First-principles data

Bi4S3O4 (Amm2)
functional: DFT (PBEsol)
remark: without LO-TO splitting
highest phonon wavenumber at q = 0 (without LO–TO splitting): 441 cm^-1

K2PtTe2 (Cmc21)
functional: SevenNet-0 (machine-learned potential)
remark: without LO-TO splitting
highest phonon wavenumber at q = 0 (without LO–TO splitting): 156 cm^-1

LuCo2Ge2 (I4/mmm), +3% uniaxial strain along [001], other dimensions held
functional: HISS
remark: without LO-TO splitting
highest phonon wavenumber at q = 0 (without LO–TO splitting): 327 cm^-1

AgInSe2 (R3m)
functional: DFT (PBEsol)
remark: without LO-TO splitting
highest phonon wavenumber at q = 0 (without LO–TO splitting): 218 cm^-1
measured: AgInSe2 (I-42d): highest zone-centre phonon 219 cm⁻¹ (single crystal, polarised far-infrared reflectivity at room temperature)

V2In (I4/mmm), -3% biaxial strain in the (001) plane, other dimensions held
functional: PET-MAD-S 1.6 (machine-learned potential)
remark: without LO-TO splitting
highest phonon wavenumber at q = 0 (without LO–TO splitting): 371 cm^-1

InGa3Al2As6 (Cm)
functional: DFT (PBEsol)
remark: without LO-TO splitting
highest phonon wavenumber at q = 0 (without LO–TO splitting): 357 cm^-1

PdMgF6 (R-3)
functional: PET-OMAD-S (machine-learned potential)
remark: without LO-TO splitting
highest phonon wavenumber at q = 0 (without LO–TO splitting): 589 cm^-1

LaIr2Ga2 (I4/mmm)
functional: DFT (PBEsol)
remark: without LO-TO splitting
highest phonon wavenumber at q = 0 (without LO–TO splitting): 250 cm^-1

BaPbTi2O6 (Pmm2)
functional: DFT (PBEsol)
remark: without LO-TO splitting
highest phonon wavenumber at q = 0 (without LO–TO splitting): 676 cm^-1

Ag4RhNi (I422)
functional: DFT (PBEsol)
remark: without LO-TO splitting
highest phonon wavenumber at q = 0 (without LO–TO splitting): 322 cm^-1

Ta5Cu (C2/m)
functional: DFT (PBEsol)
remark: without LO-TO splitting
highest phonon wavenumber at q = 0 (without LO–TO splitting): 184 cm^-1

Ge4S7O (P1)
functional: DFT (r2SCAN)
remark: without LO-TO splitting
highest phonon wavenumber at q = 0 (without LO–TO splitting): 789 cm^-1

Cs3SO4H (P-43m), on the lattice of Cs3SO4F
functional: hybrid DFT (HSE06)
remark: without LO-TO splitting
highest phonon wavenumber at q = 0 (without LO–TO splitting): 1108 cm^-1

BaRu2Sb2 (I4/mmm)
functional: HSEsol
remark: without LO-TO splitting
highest phonon wavenumber at q = 0 (without LO–TO splitting): 258 cm^-1

Te2O3F2 (P-1), +2% biaxial strain in the (001) plane
functional: PET-MAD-S 1.6+D3(BJ) (machine-learned potential)
remark: without LO-TO splitting
highest phonon wavenumber at q = 0 (without LO–TO splitting): 736 cm^-1

HgZn3Se2Te2 (R3m), +2% uniaxial strain along [1-100], other dimensions held
functional: MACE-MPA-0 (machine-learned potential)
remark: without LO-TO splitting
highest phonon wavenumber at q = 0 (without LO–TO splitting): 200 cm^-1

GaGeTe (C2/m), +1.5% uniaxial strain along [100]
functional: r2SCAN+rVV10
remark: without LO-TO splitting
highest phonon wavenumber at q = 0 (without LO–TO splitting): 295 cm^-1
measured: unstrained GaGeTe (alpha, trigonal layered, R-3m): highest zone-centre phonon 296 cm⁻¹ (300 K, Raman scattering)

ZnS (P63mc), +1% biaxial strain in the (0001) plane
functional: DFT (r2SCAN)
remark: without LO-TO splitting
highest phonon wavenumber at q = 0 (without LO–TO splitting): 338 cm^-1
measured: unstrained ZnS (F-43m): highest zone-centre phonon 278 cm⁻¹ (at 16 K, by Raman scattering)

Ge2NiCl6 (P-3)
functional: DFT-LDA
remark: without LO-TO splitting
highest phonon wavenumber at q = 0 (without LO–TO splitting): 289 cm^-1

V3SnC2 (P63/mmc)
functional: DFT (PBEsol)
remark: without LO-TO splitting
highest phonon wavenumber at q = 0 (without LO–TO splitting): 658 cm^-1

InBNP (P3m1), at 10 GPa
functional: DFT (r2SCAN)
remark: without LO-TO splitting
highest phonon wavenumber at q = 0 (without LO–TO splitting): 971 cm^-1

Hf2TaS3Te3 (P3m1)
functional: r2SCAN+rVV10
remark: without LO-TO splitting
highest phonon wavenumber at q = 0 (without LO–TO splitting): 318 cm^-1

WSiGe (P3212)
functional: hybrid DFT (HSE06)
remark: without LO-TO splitting
highest phonon wavenumber at q = 0 (without LO–TO splitting): 370 cm^-1

Si5C3 (R3m)
functional: Tersoff (force field)
remark: without LO-TO splitting
highest phonon wavenumber at q = 0 (without LO–TO splitting): 1173 cm^-1